{"compound": "B2 CoHf", "space_group": "Pm-3m", "method": "PBE", "volume [Å³/atom]": 15.9, "lab value": "volume = 15.84 Å³/atom (diffraction)"}
{"compound": "Ge3Se2S4", "space_group": "No. 2", "method": "r2SCAN+D3(BJ)", "volume [Å³/atom]": 20.7}